Measurements on NaCl (Fm-3m) find a volume of 22.43 Å³/atom (diffraction). When NaCl (C2/m) is calculated with r²SCAN, the volume is 31.4 Å³ per atom.

We ran r²SCAN+U on CoTeO₃ (Pnma) and found that its volume is 12.2 Å³ per atom.

We ran r²SCAN on Cu₂MgTiO₄ (P2/m) (non-spin-polarized) and found that its volume is 11.3 Å³ per atom.

We ran r²SCAN on Na₅EuO₄ (P4̄2m) and found that its volume is 15.6 Å³ per atom.

We ran r²SCAN+U on K₂NaNi₃O₆ (C2/m) and found that its volume is 11.1 Å³ per atom.

We ran r²SCAN+U on LiSrLa3FeO8 (Amm2) and found that its volume is 13.1 Å³ per atom.

When LaTiOsO6 (P42/m) is calculated with r²SCAN, the volume is 12.9 Å³ per atom.

When LiMnTe2 (P-3m1) is calculated with r²SCAN, the volume is 24.0 Å³ per atom.

When Cu₂Mn₅O₁₂ (P1̄) is calculated with r²SCAN+U, the volume is 11.2 Å³ per atom.

When Li2UF8 (P-1) (no spin) is calculated with r²SCAN+rVV10, the volume is 12.2 Å³ per atom.

We ran r²SCAN on RhIn₂ (P4/mmm) and found that its volume is 21.1 Å³ per atom.

We ran r²SCAN on GdBiFe₂O₆ (Pmn2₁) and found that its volume is 11.7 Å³ per atom.

We ran r²SCAN+rVV10 on Fe₂NBr₂ (I4/mmm) and found that its volume is 19.2 Å³ per atom.

When CsI (Pm-3m) is measured, the volume is 47.62 Å³/atom (diffraction). When CsI (Amm2) is calculated with GGA-PBE, the volume is 236.9 Å³ per atom.

We ran r²SCAN+rVV10 on CsTaS₃ (Cmc2₁) and found that its volume is 27.9 Å³ per atom.

When Li₃AlP₂ (Ibam) is calculated with LAK, the volume is 16.7 Å³ per atom.

We ran r²SCAN+rVV10 on ordered Hg₀.₅Cd₀.₅Se (I4̄2d) and found that its volume is 28.7 Å³ per atom.

When LiCuAl₂Se₄ (Pc) is calculated with r²SCAN+rVV10, the volume is 22.1 Å³ per atom.

When GdOsGa₃ (Pm3̄m) is calculated with r²SCAN, the volume is 17.6 Å³ per atom.

Measurements on Pt2Te3 (R-3m) find a volume of 23.54 Å³/atom (diffraction). When Pt₂Te₃ (R3̄c) is calculated with optB86b-vdW, the volume is 25.1 Å³ per atom.

We ran r²SCAN+rVV10 on ScAlSe3 (R3m) and found that its volume is 24.4 Å³ per atom.

When AuGaO₂ (P6₃/mmc) is calculated with HSE, the volume is 12.0 Å³ per atom.

When Rb₂ZnI₄ (P2₁/m) is calculated with HSEsol, the volume is 43.1 Å³ per atom.

When Li2SrSiS4 (I-42m) is calculated with HSEsol, the volume is 19.9 Å³ per atom.